First-principles data

According to HSE06, RbScS2 (R-3m, no. 166) has a calculated direct gap E_g^dir of 3.69 eV.

At the r²SCAN level, Y2RuH6 (Fm-3m, no. 225) shows an ω_log (r2SCAN) of 18.1 meV, a clean-limit London penetration depth (r2SCAN) of 62 nm, an intrinsic coherence length ξ_0 from r²SCAN of 232 nm, a superconducting gap variation over the Fermi surface (r2SCAN) of 52 % and an electron–phonon coupling constant times mean square phonon energy in r2SCAN of 1058 meV².

According to Boltzmann equation in PET-MAD, on a structure that the potential relaxed and DFT didn't, Sc3O3(BO3) (P63/m) (temperature: 300) has a coherence fraction κ_C/κ_L at room temperature (MLIP, BTE) of 7 %, a relative weight of the four-phonon channel in the scattering of phonons that carry heat, from MLIP-based Boltzmann transport at room temperature of 6 % and a thermal-conductivity-weighted median phonon mean free path at room temperature from the BTE with a machine-learning interatomic potential of 14.8 nm.

At the r2SCAN+D4 level, TeSe (P3_221, no. 154) shows a total magnetic moment per atom of 0.00 μB per atom.

At the DD-r2SCANH with spin-orbit coupling level, Zr2SnO6 (C2/m) shows a difference between the lowest direct and fundamental band gaps (E_dir − E_g) in DD-r2SCANH of 0.17 eV.

Measurements on RbLiS (P4/nmm) find a volume of 23.67 Å³/atom (diffraction). At the r2SCAN+rVV10 level, RbLiS (P4/nmm, no. 129) shows a volume per atom of 23.0 Å^3/atom.

At the r²SCAN level, BaPdSi (P2_13, no. 198) shows an enthalpy of formation of -0.80 eV/atom.

When RbScO2 (P63/mmc) is measured, the volume is 14.63 Å³/atom (diffraction). According to HSE06, RbScO2 (I-42d, no. 122) has a volume per atom of 19.2 Å^3/atom.

According to r2SCAN, averaged at 300 K, Tl2BaO4 (Pnma, no. 62) has an average effective mass of holes of 3.78 m0.

According to r2SCAN+rVV10, Mg5TaO3N3 (C2/m, no. 12) has a crystal density of 5.52 g/cm³, an energy above the lowest-energy combination of other phases of 13 meV atom⁻¹ and an E_coh per atom of 5.55 eV/atom.

According to a learned potential, Reuss's bound at 300 K, on a structure that the potential relaxed and DFT didn't, Li4MgRh6Sb6 (Im-3m, no. 229) has a bulk modulus in the Reuss approximation at room temperature computed with a machine-learned force field of 82.6 GPa.

According to r2SCAN+rVV10, Tl2SiCl6 (Fm-3m, no. 225) has a crystal density of 4.89 g/cm³, an energy above the lowest-energy combination of other phases of 33 meV atom⁻¹ and an E_coh per atom of 3.27 eV/atom.

According to r2SCAN+rVV10, CsScH4 (P4/mmm, no. 123) has a crystal density of 2.92 g/cm³, an energy above the lowest-energy combination of other phases of 149 meV atom⁻¹ and an E_coh per atom of 2.76 eV/atom.

At the r²SCAN level, NaZnGe (P6_3/mmc, no. 194) shows a crystal density of 4.60 g/cm³, an energy above the lowest-energy combination of other phases of 89 meV atom⁻¹, an E_coh per atom of 2.22 eV/atom and a total density of states (TDOS) at E_F of 0.33 per eV per atom.

According to r²SCAN, GaGeVO6 (C2, no. 5) has a crystal density of 2.99 g/cm³, an energy above the lowest-energy combination of other phases of 65 meV atom⁻¹ and an E_coh per atom of 5.25 eV/atom.

According to r2SCAN+rVV10, CsZr2Se4 (P2_1/m, no. 11) has a total magnetic moment per atom of 0.00 μB per atom.

Experimentally, GaSI (phase not stated) has a density of 3.74 g/cm³. At the HSE06+D3 level, GaSI (Pca2_1, no. 29) shows a calculated direct gap E_g^dir of 3.26 eV, a crystal density of 4.35 g/cm³ and an energy above the lowest-energy combination of other phases of -15 meV atom⁻¹.

According to r2SCAN+rVV10, K2CuNbSe4 (Fddd, no. 70) has a total magnetic moment per atom of 0.00 μB per atom.

At the r²SCAN level, ScBr2O4(ClO2) (C2, no. 5) shows a crystal density of 3.10 g/cm³ and an E_coh per atom of 3.17 eV/atom.

According to r2SCAN+rVV10, ScZr (Fd-3m, no. 227) has a volume per atom of 23.5 Å^3/atom.

At the r²SCAN level, CsRb2(BH4)3 (Imm2, no. 44) shows a crystal density of 1.87 g/cm³, an energy above the lowest-energy combination of other phases of 17 meV atom⁻¹ and an E_coh per atom of 3.15 eV/atom.

When ZrAl3 (tetragonal, I4/mmm) is measured, the density is 4.1 g/cm³. At the r²SCAN level, L12 ZrAl3 (Pm-3m) shows a crystal density of 4.19 g/cm³, an energy above the lowest-energy combination of other phases of 24 meV atom⁻¹, an E_coh per atom of 4.62 eV/atom and a total density of states (TDOS) at E_F of 0.42 per eV per atom.

According to r²SCAN, NdPaO4 (I4_1/amd, no. 141) (remark: 4f levels left out) has a calculated E_gap of 3.15 eV.

Experimentally, NaO2 (Pnnm) has a volume of 13.53 Å³/atom (diffraction). According to r2SCAN+rVV10, NaO2 (Pnnm) has a volume per atom of 12.8 Å^3/atom.